Calculated properties

HSE06 gives A15 Cr3Pt [Pm-3n] (at 1.5 GPa) (remark: doubtful: the run may have ended in a false, metastable or unconverged electronic or spin state; without LO-TO splitting) a highest phonon wavenumber at q = 0 (without LO–TO splitting) of 249 1/cm. PBEsol predicts that HfTaN [P3m1] (on the lattice of HfZrN) (remark: without LO-TO splitting) has a highest phonon wavenumber at q = 0 (without LO–TO splitting) of 461 1/cm. PBEsol gives BaBeGeO4 [Cm] (remark: without LO-TO splitting) a highest phonon wavenumber at q = 0 (without LO–TO splitting) of 861 1/cm. PBEsol predicts that GaAl2N3 [Imm2] (-2% biaxial strain in the (001) plane) (remark: without LO-TO splitting) has a highest phonon wavenumber at q = 0 (without LO–TO splitting) of 735 1/cm. MACE-MPA-0 (machine-learned potential) predicts that ordered Hg0.5Zn0.5Se0.5S0.5 [Cc] (-1.2% uniaxial strain along [010]) (remark: without LO-TO splitting) has a highest phonon wavenumber at q = 0 (without LO–TO splitting) of 270 1/cm. PBEsol gives PbSi6C [P3m1] (remark: without LO-TO splitting) a highest phonon wavenumber at q = 0 (without LO–TO splitting) of 687 1/cm. PBEsol predicts that Tl2ZnF4 [I4/mmm] (remark: without LO-TO splitting) has a highest phonon wavenumber at q = 0 (without LO–TO splitting) of 396 1/cm. HSE06 predicts that Zr2NTe [P6_3/mmc] (remark: without LO-TO splitting) has a highest phonon wavenumber at q = 0 (without LO–TO splitting) of 481 1/cm. SevenNet-0 (machine-learned potential) predicts that TiWIrAl3 [Amm2] (remark: without LO-TO splitting) has a highest phonon wavenumber at q = 0 (without LO–TO splitting) of 296 1/cm. MACE-MPA-0 (machine-learned potential) predicts that K2Li2PtO4 [C2/m] (+1% uniaxial strain along [001]) (remark: without LO-TO splitting) has a highest phonon wavenumber at q = 0 (without LO–TO splitting) of 640 1/cm. HISS predicts that Co2PbGe2 [P-3m1] (remark: without LO-TO splitting) has a highest phonon wavenumber at q = 0 (without LO–TO splitting) of 349 1/cm. In the lab, unstrained VS2 (P-3m1) shows a highest zone-centre phonon of 390 cm⁻¹ (powder, 5 K, far-infrared absorption in a CsI pellet). HSE06+D3(BJ) gives 1T-vanadium(IV) sulfide [P-3m1] (+2.4% uniaxial strain along [11-20]) (remark: without LO-TO splitting) a highest phonon wavenumber at q = 0 (without LO–TO splitting) of 436 1/cm. Experimentally, unstrained InP (zinc blende (B3), F-43m) has a highest zone-centre phonon of 306.9 cm⁻¹ (confocal micro-Raman). HSE06 predicts that wurtzite indium monophosphide [P6_3mc] (+3% shear strain between [11-20] and [0001]) (remark: without LO-TO splitting) has a highest phonon wavenumber at q = 0 (without LO–TO splitting) of 336 1/cm. r2SCAN+rVV10 gives Pb2TeSe6 [C2/m] (remark: without LO-TO splitting) a highest phonon wavenumber at q = 0 (without LO–TO splitting) of 180 1/cm. PET-OMAD-S (machine-learned potential) gives AgCuPS4 [I-4] (-1.5% biaxial strain in the (001) plane) (remark: without LO-TO splitting) a highest phonon wavenumber at q = 0 (without LO–TO splitting) of 514 1/cm. r2SCAN+D3(BJ) predicts that La2S3 [P-3m1] (remark: without LO-TO splitting) has a highest phonon wavenumber at q = 0 (without LO–TO splitting) of 270 1/cm. r2SCAN+rVV10 gives ordered CaI0.5Cl1.5 [Cm] (remark: without LO-TO splitting) a highest phonon wavenumber at q = 0 (without LO–TO splitting) of 278 1/cm. rVV10 gives tin dichloride [P2_12_12_1] (on the lattice of GeCl2) (remark: without LO-TO splitting) a highest phonon wavenumber at q = 0 (without LO–TO splitting) of 240 1/cm. LDA predicts that Cu3AsSe4 [P-43m] (at 1.5 GPa) (remark: without LO-TO splitting) has a highest phonon wavenumber at q = 0 (without LO–TO splitting) of 240 1/cm. r2SCAN gives Sr3LaFe4C4 [I4mm] (remark: without LO-TO splitting) a highest phonon wavenumber at q = 0 (without LO–TO splitting) of 628 1/cm. HSE06 predicts that SrMo2Si2C [P4/mmm] (+3.6% shear strain between [100] and [001]) (remark: without LO-TO splitting) has a highest phonon wavenumber at q = 0 (without LO–TO splitting) of 546 1/cm. MACE-MPA-0 (machine-learned potential) predicts that Ta6O [C2/m] (at 15 GPa) (remark: without LO-TO splitting) has a highest phonon wavenumber at q = 0 (without LO–TO splitting) of 579 1/cm. BEEF-vdW gives PtAlO2 [R-3m] (remark: without LO-TO splitting) a highest phonon wavenumber at q = 0 (without LO–TO splitting) of 748 1/cm. GFN1-xTB (tight binding) gives 1T-titanium disulphide (+1% uniaxial strain along [11-20]) (remark: doubtful: it relaxed to a cell whose proportions differ from the given one's by over 8%; without LO-TO splitting) a highest phonon wavenumber at q = 0 (without LO–TO splitting) of 311 1/cm.